compound, space group, case, theory, average volume per atom [Å³/atom], expt.
trigonal PoBiBr, P3m1, -, PET-MAD-S 1.6+D3(BJ) (machine-learned potential), 35.3, -
monoclinic Fe2Pd3Ni, C2/m, -, GGA-PBEsol, 13.1, -
V2AlC MAX phase, -, "(10-10) biaxial strain, ε = +2.25%", r²SCAN, 12.2, -
hexagonal BaAuP, P-6m2, [0001] axis strained uniaxially by +1.5%, SevenNet-0 (machine-learned potential), 26.7, -
trigonal NbSn2S5Se, P3m1, -, rev-vdW-DF2, 22.1, -
trigonal HfPtVS6, P312, -, rev-vdW-DF2, 19.6, -
LiGaO2, R-3m, -, MS2, 10.7, LiGaO2 (Pna21): volume = 10.75 Å³/atom (diffraction)
tetragonal ordered Zn0.2Hg0.8Se0.4Te0.6, I-4m2, "(001) biaxial strain, ε = +1%", MACE-MPA-0 (machine-learned potential), 33.4, -
cubic Mg2Sc6O, Fm-3m, "(110) biaxial strain, ε = -1.5%", SCAN+rVV10, 20.3, -
cubic Nb6FeRh, Pm-3, -, GGA-PBEsol, 16.2, -
ScCrW4, Cm, at 3 GPa, HSE12, 15.6, -
monoclinic NiPtTe10, C2/m, "(001) biaxial strain, ε = -2%", GGA-PBEsol, 26.9, -
rhombohedral Ru2CoAl4, R-3m, -, vdW-DF3-opt1, 14.2, -
monoclinic NaMg2AlSeS3, Cm, "(010) biaxial strain, ε = -1%", r²SCAN, 23.2, -
tetragonal Sr2B2SiO7, P-42_1m, -, GGA-PBEsol, 11.1, -
tetragonal Li, I4/mmm, -, rev-vdW-DF2, 20.2, "Li (Im-3m): volume = 21.63 Å³/atom (293 K, diffraction)"
orthorhombic TaCr2InB4, Pmmm, -, r²SCAN, 10.2, -
rhombohedral Ca2Rh3Pt, R-3m, P = 7.5 GPa, optB88-vdW, 17.3, -
tetragonal IrPd5Si3, I-4m2, -, vdW-DF-cx, 15.2, -
AgGe2Te3, C2/c, -, GGA-PBEsol, 24.6, -
tetragonal Pt4NiCu5, P4/mmm, "(001) biaxial strain, ε = +1%", PET-OMat-S (machine-learned potential), 13.3, -
In3Al2PSb4, Cm, -, r²SCAN, 30.5, -
montroydite (HgO), -, [010] axis strained uniaxially by -2.4%, r2SCAN+D3(BJ), 16.0, unstrained HgO (Pnma): volume = 16.07 Å³/atom (diffraction)
cubic HfMnIr2, Fm-3m, -, HSE06, 15.9, -
monoclinic NbMoWSSe5, Cm, "(001) biaxial strain, ε = +1.2%", r2SCAN+D3(BJ), 20.8, -
cubic Kr, Fm-3m, -, HSE06+D3, 54.5, -
tetragonal LaPtPb2Si, I4mm, -, optB88-vdW, 25.9, -
rhombohedral Zn4Hg3Se3Te4, R3m, "(0001) biaxial strain, ε = -1%", Stillinger-Weber (force field), 27.4, -
A15 Ti3Ir, Pm-3n, [001] axis strained uniaxially by +2%, HSE06, 15.5, unstrained Ti3Ir (Pm-3n): volume = 15.71 Å³/atom (diffraction)
trigonal ordered InP0.5As0.5, P-3m1, -, r²SCAN, 22.2, -
Hf2Nb3MoC4, P3m1, -, GGA-PBEsol, 13.4, -
Hf3Sc3CoSb2, P-62m, -, r²SCAN, 21.3, -